| formula | symmetry | case | theory | volume [Å³/atom] | observed |
|---|---|---|---|---|---|
| purple gold (Al2Au) | - | - | WC | 18 | volume = 18.00 Å³/atom (diffraction) |
| ClGd2I2N | #115 | - | SevenNet-l3i5 (machine-learned potential) | 27 | - |
| intermetallic PdNi2 | #71 | ferromagnetic (010) sheets with alternating magnetization | DFT (PBE) | 12 | - |
| InGa2AlAs4 | Pm | - | DFT-LDA | 23 | - |
| GeHfO8SiSn | #8 | - | MACE-MPA-0 (machine-learned potential) | 12 | - |
| Al4AsNP2 | #160 | - | MACE-MPA-0 (machine-learned potential) | 19 | - |
| gallium aluminum antimonide (Ga5AlSb6) | #156 | +1.5% (11-20) biaxial strain | PET-OMAD-S+D3(BJ) (machine-learned potential) | 28 | - |
| GeS2-II | - | - | DFT (PBEsol) | 23 | volume = 22.88 Å³/atom (diffraction) |
| barium strontium zirconium oxide (BaSrZr2O6) | #25 | +1.5% (001) biaxial strain | MACE-MPA-0 (machine-learned potential) | 15 | - |
| wurtzite InN | P63mc | +2% biaxial strain in the (0001) plane | GFN1-xTB (tight binding) | 18 | unstrained InN (P63mc): volume = 15.39 Å³/atom (diffraction) |
| ordered In0.2Ga0.8As | #160 | +0.8% uniaxial deformation along [1-100] | DFT (PBE) | 25 | - |
| CSi | #8 | - | DFT (PBEsol) | 10 | CSi (R3m): volume = 10.33 Å³/atom (diffraction) |
| platinum germanide (PtGe) | #216 | - | RPBE | 23 | PtGe (Pnma): volume = 16.08 Å³/atom (diffraction) |
| HgPbSSe | #160 | - | DFT (PBEsol) | 24 | - |
| marcasite-type FeSe2 | Pnnm | - | DFT (PBEsol) | 16 | volume = 16.61 Å³/atom (diffraction) |
| lutetium manganese phosphide (LuMn4P12) | #204 | - | DFT (PBE) | 15 | - |